Ba2CaAl2P4 in C2/m, Li_Ca, Δμ at the growth limit of lowest defect ΔH_f | r2SCAN+rVV10 with HSE06 band edges | formation energy with the Fermi level at midgap 1.18 eV
4H-SiC in P63mc, Be on Si's site next to P on Si's site | HSE | pair binding energy (Be_Si′ + P_Si^• → (Be_Si-P_Si)^×, isolated defects minus complex) 0.58 eV | pair binding energy (Be_Si′′ + P_Si^• → (Be_Si-P_Si)′, isolated defects minus complex) 1.00 eV
orpiment (As2S3) | r2SCAN+rVV10 | cell volume per atom 23.6 Å³ per atom [measured: volume = 23.14 Å³/atom (diffraction)]
CaAs2O6 in P-31m, N_O | r2SCAN with HSE06 band edges | unpaired-spin count for q = +1 2 | unpaired-spin count for q = 0 1 | unpaired-spin count for q = -1 0.00
K3B6O10Br in R3m, F on O's site, site 9b at 0.22 0.78 0.49, in the growth that favours it most | r2SCAN with HSE06 band edges | formation energy in the +1 charge state with the Fermi level at the valence band maximum -2.32 eV | formation energy in the 0 charge state with the Fermi level at the valence band maximum 2.92 eV | formation energy in the -1 charge state with the Fermi level at the valence band maximum 6.61 eV
AgCuGa2Se4 in I-4, H_i | r2SCAN with HSE06 band edges | (+/-) thermodynamic transition level above the valence band edge 1.12 eV | (+/-) thermodynamic transition level below the conduction band edge 0.18 eV
NpPt (001) in Cmcm, NpPt termination above NpPt | r²SCAN | vertical relaxation of surface neptunium (negative towards the centre of the slab) -0.04 Å | vertical relaxation of surface platinum (negative towards the centre of the slab) -0.20 Å
Pd2TeSe6 in P-31m | r2SCAN+rVV10 | E_exf 27.1 meV/Å^2 | exfoliation energy 115 meV atom⁻¹ | exfoliation energy without layer relaxation 34.1 meV/Å^2 | single-layer ionisation potential 5.27 eV
Sn7GeO16 in Immm, Sb_Sn, 2a (0, 0, 0) | HSE | (+/0) thermodynamic transition level above the valence band edge 2.81 eV | (+/0) thermodynamic transition level below the conduction band edge 0.02 eV
BaTi2F10 in C2/c, F vacancy, site 8f at 0.08 0.36 0.55 | r2SCAN with HSE06 band edges (remark: further charges may be stable; Its formation energy is below zero at every Fermi level, so either the crystal takes up this defect in bulk, or a competing phase that would limit it isn't listed) | (+/0) thermodynamic transition level above the valence band edge 4.35 eV | (+/0) thermodynamic transition level below the conduction band edge 1.85 eV
U2PtC2 (110) in I4/mmm, U2PtC2 termination above U2PtC2 | r²SCAN | isotropic surface stress f (tensile positive) 1.7 N/m
SrS3 in P-421m, Se on S's site, site 2c at 0 0.5 0.19, in the growth that favours it most | r2SCAN with HSE06 band edges (remark: further charges may be stable) | formation energy in the 0 charge state with the Fermi level at the valence band maximum 0.11 eV
cubic In2O3, O_i | DD-RSH-CAM | (2+/+) thermodynamic transition level above the valence band edge 1.40 eV | (2+/+) thermodynamic transition level below the conduction band edge 2.30 eV | (+/0) thermodynamic transition level above the valence band edge 1.87 eV | (+/0) thermodynamic transition level below the conduction band edge 1.82 eV | (0/2-) thermodynamic transition level above the valence band edge 3.38 eV | (0/2-) thermodynamic transition level below the conduction band edge 0.31 eV
scheelite-type YVO4 in I41/a, N_O | r2SCAN with HSE06 band edges (remark: further charges may be stable) | unpaired-spin count for q = +3 0.00 | unpaired-spin count for q = +2 1 | unpaired-spin count for q = +1 0.00 | unpaired-spin count for q = 0 1 | unpaired-spin count for q = -1 0.00
HfO2 in Pca21, La on Hf's site next to Mg on Hf's site | HSE (remark: the host may rearrange around La_Hf–Mg_Hf(+2); the host may rearrange around La_Hf(+2); the host may rearrange around Mg_Hf(+1)) | pair binding energy (Fermi level at the host's own trapped hole's level, isolated defects minus complex) 0.75 eV
ZrPtGa in P-62c, V_Pt^×, Wyckoff position 2b (0, 0, 0.25), in the Pt-rich limit | r²SCAN | unrelaxed defect formation energy 3.48 eV | change in total magnetic moment 0.0 Bohr magnetons